As measured, HgS (P3121) has a volume of 23.55 Å³/atom (diffraction). We ran PET-OMAD-S (machine-learned potential) on mercury(II) sulfide (HgS) (P3121) and found that its volume is 20.4 Å³ per atom.
When BiSbTe2 (P3m1) ([1-100] axis strained uniaxially by -1.2%) is calculated with DFT (LDA), the volume is 32.6 Å³ per atom.